Compound; Space group; System; experiment; Functional; Remark; Result
Ca3Ti2O7; I4/mmm, no. 139; -; Ca3Ti2O7 (Cmc21): band gap 3.94 eV (single crystal, 300 K, optical absorption); HSE06 hybrid DFT; -; computed direct gap Eg,dir 3.852 eV
Al4BN4P; R3m, no. 160; pressure: 1 GPa; -; r2SCAN meta-GGA; -; mean atomic volume 10.9 Å³/atom
xenon; Im-3m, no. 229; [001], [110] shear strain component = +3.6%; -; r²SCAN+D3(BJ); -; "energy relative to the unstrained structure 0.821 meV/atom; shear component of the stress tensor 0.116 GPa"
dibarium nitride; R-3m, no. 166; -; -; rVV10; without LO-TO splitting; highest phonon wavenumber at q = 0 (without LO–TO splitting) 313 cm⁻¹
Cd4SeSPo2; Fmm2; -; -; DFT (PBEsol); -; computed band gap Eg 0.00 eV
AgAuBi8; C222, no. 21; constrained to the AgAuSn8 lattice; -; r2SCAN meta-GGA; -; "reflectivity at 589 nm 67.24 %; real part of the complex refractive index at 589 nm 3.122; optical extinction coefficient at a wavelength of 589 nm 4.596; real part of the complex refractive index at 193 nm 0.808; optical extinction coefficient at a wavelength of 193 nm 2.216"
CaScSb2; I4/mmm, no. 139; (001)-plane biaxial strain: +2.4%; -; HSE06 hybrid DFT; doubtful; energy relative to the unstrained structure 9.198 meV/atom
BeHgGe2As4; P1, no. 1; -; -; SOGGA11; doubtful: it includes the strain energy of another functional's geometry; ΔE relative to the I-42m configuration 8.064 meV/atom
Ce2PdPt5Al4; Cmmm; -; -; r2SCAN meta-GGA; doubtful; mean atomic volume 17.9 Å³/atom
W2V2STe7; P3m1, no. 156; under biaxial strain of +2% in the (0001) plane, other dimensions fixed; -; rev-vdW-DF2; -; magnetic moment 0.15 μB per atom
ordered Si0.5Ge0.5O2; I-4, no. 82; [100], [001] shear strain component = +1.8%; -; DFT (PBEsol); -; computed direct gap Eg,dir 4.800 eV
CoAu5Ga2Bi2; P3m1, no. 156; -; -; DFT (PBEsol); -; mean atomic volume 20.5 Å³/atom
Nb2SnTe6; C2/m, no. 12; -; -; rev-vdW-DF2; doubtful; electronic density of states near the Fermi level (within about 0.2 eV) 0.533 states/eV per atom
Cd4S2SeTe; P3m1, no. 156; uniaxially strained by -3% along [0001], zero transverse strain; -; MACE-MPA-0 (machine-learned potential); without LO-TO splitting; highest phonon wavenumber at q = 0 (without LO–TO splitting) 271 cm⁻¹
VSnS3Se; Pm, no. 6; -; -; EV93; -; "electronic density of states near the Fermi level (within about 0.2 eV) 0.378 states/eV per atom; spin polarization near the Fermi level 83.04 %; largest atomic spin magnetic moment 1.186 μB"
Li2SnF6; P-31m; on the lattice of Li2PbF6; -; DFT (PBEsol); -; "C33 97.44 GPa; C44 34.58 GPa; isotropic Poisson ratio (VRH) 0.226; polycrystalline longitudinal sound velocity 4.639 km/s; polycrystalline transverse sound velocity 2.760 km/s; Debye temperature (elastic) 404.5 K"
silver(II) fluoride; Immm, no. 71; -; AgF2 (Pbca): volume 13.59 Å³/atom (diffraction); vdW-DF-cx; -; mean atomic volume 14.0 Å³/atom
Ge3Sn2S3Se7; P3m1, no. 156; -; -; rev-vdW-DF2; -; E_f -0.22 eV atom⁻¹
InCuSb; F-43m, no. 216; -; -; OFR2; -; mean atomic volume 21.7 Å³/atom
AuS2Cl; C222_1, no. 20; uniaxially strained by +1% along [100], zero transverse strain; -; rev-vdW-DF2; -; "strong-absorption onset (α = 10 μm⁻¹) 1.301 eV; reflectivity at 589 nm 49.01 %; real part of the complex refractive index at 589 nm 2.631; optical extinction coefficient at a wavelength of 589 nm 2.730; real part of the complex refractive index at 193 nm 1.939; optical extinction coefficient at a wavelength of 193 nm 1.405"
Co2NbGe2; I4/mmm, no. 139; -; -; r2SCAN meta-GGA; -; mean atomic volume 13.7 Å³/atom
Ba2CaSb2; P-3m1; -; -; RPA@r²SCAN; doubtful: it includes the strain energy of another functional's geometry; E_f -1.11 eV atom⁻¹
Sn3PbO8; Immm, no. 71; -; -; HSE06 hybrid DFT; -; computed direct gap Eg,dir 1.868 eV
orthorhombic zinc silicon nitride; Pna2_1, no. 33; -; -; HSE06 hybrid DFT; -; longest N–neighbour distance in the first coordination sphere 1.749 Å
Sr2RuAgZn6; C2/m, no. 12; -; -; HSE06 hybrid DFT; -; E_f -0.12 eV atom⁻¹
Nb2TaIrO8; Imm2; -; -; MS1; -; E_f -2.21 eV atom⁻¹
Pd2Ge; I4/mmm; -; -; r2SCAN meta-GGA; -; mean atomic volume 16.5 Å³/atom
ZrPdAg; I4mm; -; -; MACE-MPA-0 (machine-learned potential); -; bulk modulus K 135 GPa
Bi3SbS3; P2_1/m, no. 11; -; -; r2SCAN meta-GGA; -; "minimum distance from Sb to its nearest neighbors 2.954 Å; longest Sb–neighbour distance in the first coordination sphere 3.365 Å"
LaScPd2InGa; P2/m, no. 10; -; -; r2SCAN meta-GGA; -; "unit-cell parameter a 7.027 Å; b-axis lattice constant 4.582 Å; c-axis lattice parameter 7.933 Å; volumetric mass density 7.558 g/cc; average nearest-neighbor distance ⟨dNN⟩ 2.775 Å; interaxial angle β in the conventional cell 90.51 °"
Zr3VCN3; P4/mmm; on the lattice of Zr3HfCN3; -; DFT-LDA; -; "electronic density of states near the Fermi level (within about 0.2 eV) 0.569 states/eV per atom; spin polarization near the Fermi level 33.68 %; largest atomic spin magnetic moment 0.974 μB"
L21 MnCo2Al; -; (001)-plane biaxial strain: +0.75%; unstrained MnCo2Al (L2_1 Heusler, Fm-3m): saturation moment per atom 1.01 μB; DFT-LDA; -; magnetic moment 1.00 μB per atom